WC predicts that La2Ni2O7 in Fd-3m (remark: doubtful: the gap is so narrow that the bands may be crossed or inverted) has a calculated lowest direct bandgap of 0.391 eV. HSE06 gives tetragonal ordered TiFeRhGa<sub>0.5</sub>Al<sub>0.5</sub> in P-4m2, #115 (shear strain of +2.25% between the [100] and [001] directions) a calculated lowest direct bandgap of 1.018 eV, a strain energy per atom of 3.167 meV atom⁻¹ and a shear stress component of 3.487 GPa. Experiment gives Ba2BiTaO6 (R-3) a band gap of 3.2 eV (film, 40 nm, optical absorption). evGW0@PBEsol predicts that rhombohedral double perovskite Ba<sub>2</sub>BiTaO<sub>6</sub> (P = 6 GPa) has a calculated lowest direct bandgap of 3.594 eV and a median energy of optical transitions of 8.422 eV. r2SCAN+rVV10 predicts that triclinic C<sub>14</sub>H<sub>4</sub>S<sub>12</sub> in P-1, #2 has a calculated lowest direct bandgap of 1.202 eV. HSE06 predicts that trigonal SrPbH<sub>2</sub>O<sub>2</sub>ClBr in P3m1, #156 has a calculated lowest direct bandgap of 4.809 eV and a hole effective mass m<sub>h</sub>* harmonically averaged over directions of 1.764 m₀. mBJ predicts that rhombohedral LiVSe<sub>2</sub> in R3m, #160 (+1.5% biaxial strain parallel to (0001), zero out-of-plane strain) has a calculated lowest direct bandgap of 0.551 eV. HSE06 gives orthorhombic Rb<sub>4</sub>AgI<sub>5</sub> in Immm, #71 (in the unit cell of Rb<sub>4</sub>KI<sub>5</sub>) a calculated lowest direct bandgap of 3.310 eV. rVV10 gives triclinic C<sub>18</sub>H<sub>12</sub>F<sub>4</sub> in P-1, #2 (+2% [010] uniaxial strain) a calculated lowest direct bandgap of 1.386 eV. PBEsol gives orthorhombic ordered Ga<sub>0.5</sub>Al<sub>0.5</sub>As<sub>0.5</sub>Sb<sub>0.5</sub> in Pmc2<sub>1</sub>, #26 (remark: doubtful: the gap is so narrow that the bands may be crossed or inverted) a calculated lowest direct bandgap of 0.135 eV. rev-vdW-DF2 gives orthorhombic GaSH in Amm2, #38 (in the unit cell of GaSF) a calculated lowest direct bandgap of 2.704 eV. HSE06 gives monoclinic PdSnTeSe<sub>3</sub> in P2<sub>1</sub>, #4 (-2% [010] uniaxial strain) a calculated lowest direct bandgap of 0.883 eV. HSE06 gives monoclinic MgZnBiSbN<sub>4</sub> in Pc, #7 (biaxial ε<sub>∥</sub> = +2%, (001) plane) a calculated lowest direct bandgap of 2.322 eV and a median energy of optical transitions of 5.459 eV. r2SCAN gives orthorhombic Lu<sub>3</sub>AlO<sub>6</sub> in Cmc2<sub>1</sub>, #36 a calculated lowest direct bandgap of 4.713 eV. HSE06 predicts that orthorhombic Mg<sub>3</sub>TeSe<sub>2</sub> in Immm, #71 (biaxial ε<sub>∥</sub> = +1%, (010) plane) has a calculated lowest direct bandgap of 1.492 eV, a hole effective mass m<sub>h</sub>* harmonically averaged over directions of 0.487 m₀, a strain energy per atom of 1.622 meV atom⁻¹ and a mean biaxial stress (tension positive) of 1.191 GPa. Experiment gives SrO (Fm-3m) a smallest direct gap of 5.79 eV (NaCl type, single crystal, 2 K, direct gap at X point), a shear modulus of 59.1 GPa (rock salt, single crystal, 298 K, Hill average from single-crystal constants, ultrasonic pulse), a Young's modulus of 143 GPa (cubic, polycrystal, 293 K), a C11 of 160.1 GPa (cubic, single crystal, 300 K), a C44 of 59.5 GPa (single crystal, 200 K) and a transverse speed of sound of 3.43 km/s (rock salt, single crystal, 300 K, Hill average from single-crystal constants, ultrasonic pulse). B3PW91 predicts that rock-salt SrO in Fm-3m has a calculated lowest direct bandgap of 5.195 eV, a G<sub>Hill</sub> of 58.94 GPa, a VRH-averaged elastic modulus E of 145.6 GPa, a C11 of 175.8 GPa, a C44 of 56.31 GPa and a shear sound speed (polycrystalline) of 3.440 km/s. r2SCANh predicts that La4Sc3InO12 in P-1 (on the lattice of La4InGa3O12) has a calculated lowest direct bandgap of 5.977 eV. r2SCAN predicts that tetragonal calcium squarate in I4<sub>1</sub>/amd, #141 (+1.6% [100] uniaxial strain) has a calculated lowest direct bandgap of 4.300 eV. TPSS gives Ta3NbO6 in P-1 a calculated lowest direct bandgap of 0.603 eV. LDA gives orthorhombic Cs<sub>2</sub>PdTe<sub>2</sub> in Immm, #71 a calculated lowest direct bandgap of 1.280 eV. GW (G0W0 from r2SCAN) gives Rb2CdGeSe4 in I-4 (+1.5% shear strain between [100] and [001]) a calculated lowest direct bandgap of 3.010 eV. As measured, In0.5Al0.5N (alloy, wurtzite, P63mc) has an optical gap of 2.56 eV (film, sputtered on sapphire, degenerate n-type 10^20-10^21 cm-3, Burstein-Moss shifted). HSE06 gives trigonal ordered In<sub>0.5</sub>Al<sub>0.5</sub>N in P3m1, #156 a calculated lowest direct bandgap of 2.168 eV and a hole effective mass m<sub>h</sub>* harmonically averaged over directions of 0.561 m₀. HSE06+D3 predicts that monoclinic C<sub>4</sub>Cl<sub>6</sub> in C2/m, #12 (P = 6 GPa) has a calculated lowest direct bandgap of 5.220 eV and a hole effective mass m<sub>h</sub>* harmonically averaged over directions of 1.108 m₀. HSE06 gives monoclinic Pb<sub>2</sub>H<sub>6</sub>Zn in P2<sub>1</sub>/c, #14 a calculated lowest direct bandgap of 2.255 eV and a hole effective mass m<sub>h</sub>* harmonically averaged over directions of 0.435 m₀. r2SCAN predicts that rhombohedral YZn<sub>2</sub>SbO<sub>6</sub> in R3, #146 has a calculated lowest direct bandgap of 3.047 eV.